Compound & Symmetry & Method & Volume [Å³/atom] & experiment \\
\hline
CaIn2S4 & Imma & r2SCAN & 24 & CaIn2S4 (Fd-3m): volume = 22.33 Å³/atom (diffraction) \\
PdSeO3 & C2/m & r2SCAN+rVV10 & 15 & PdSeO3 (P21/m): volume = 15.14 Å³/atom (193 K, diffraction) \\
ScTaN2 & P63/mmc & r2SCAN+rVV10 & 11 & - \\
CrSc7B16 & P6/mmm & PBEsol & 9 & - \\